DFT results

We ran r²SCAN on CrNi5Pd2 in I4/mmm and found that its mean atomic volume is 12.0 Å3/atom.

When Sr8AgZn2 in C2/m is calculated with r²SCAN, the mean atomic volume is 40.3 Å3/atom.

We ran r2SCAN+U on copper manganese chromium oxide (CuMn2CrO6) in P1 and found that its mean atomic volume is 9.9 Å3/atom.

When LiSmSn in P63mc is calculated with r²SCAN, the mean atomic volume is 24.4 Å3/atom.

We ran r²SCAN on intermetallic BaYRh4 in F-43m and found that its mean atomic volume is 18.8 Å3/atom.

We ran r2SCAN+rVV10 on lanthanum gold antimonide (LaAuSb) in P3m1 and found that its mean atomic volume is 26.8 Å3/atom. As measured, LaAuSb (P63/mmc) has a volume of 26.13 Å³/atom (295 K, diffraction).

When magnesium ruthenium phosphide (Mg2Ru2P) in P4/mbm is calculated with r²SCAN, the mean atomic volume is 15.6 Å3/atom.

We ran r²SCAN on Ru3Ir in Pmmn and found that its mean atomic volume is 13.7 Å3/atom.

When intermetallic Fe3RhIr6 in P2_1/m is calculated with r²SCAN, the mean atomic volume is 13.6 Å3/atom.

When potassium cobalt iridium sulfide (K4CoIr3S8) in R-3m is calculated with r²SCAN, the mean atomic volume is 19.6 Å3/atom.

We ran r2SCAN+U on Mo2O2(PO4)(P2O7) in P-1 and found that its mean atomic volume is 14.4 Å3/atom.

We ran r2SCAN+U+rVV10 on silver copper palladium chloride (AgCu2PdCl8) in P2/m and found that its mean atomic volume is 22.7 Å3/atom.

We ran r²SCAN on Cu3TiTe2Se2 in Cmm2 and found that its mean atomic volume is 24.1 Å3/atom.

We ran r²SCAN on Sc4Ni3Ga in R-3m and found that its mean atomic volume is 16.4 Å3/atom.

We ran r²SCAN on intermetallic V5Ru in Cmmm and found that its mean atomic volume is 13.2 Å3/atom.

When C10H22Cl2N2O4 in P-1 is calculated with r2SCAN+rVV10, the mean atomic volume is 9.1 Å3/atom. Experimentally, C10H22Cl2N2O4 (P-1) has a volume of 9.33 Å³/atom (120 K, diffraction).

When MnBrCl in C2/m is calculated with r2SCAN+U+rVV10, the mean atomic volume is 24.9 Å3/atom.

When Sc6Sb2AsSe3 in C2/m is calculated with r²SCAN, the mean atomic volume is 22.1 Å3/atom.

When intermetallic Co3Ni13 in Amm2 is calculated with r²SCAN, the mean atomic volume is 10.6 Å3/atom.

We ran r2SCAN+U on NaNiIrF6 in P-31c and found that its mean atomic volume is 12.9 Å3/atom.

When Ba3In2Sb4 in C2/m is calculated with r2SCAN+rVV10, the mean atomic volume is 36.3 Å3/atom.

When intermetallic TiFeNiPt in Pmmm is calculated with r²SCAN, the mean atomic volume is 13.1 Å3/atom.

We ran r2SCAN+U on Sr2MnCmO6 in P2_1/c and found that its mean atomic volume is 13.3 Å3/atom.

When intermetallic Mg3Pt4Ga4 in Immm is calculated with r²SCAN, the mean atomic volume is 16.8 Å3/atom.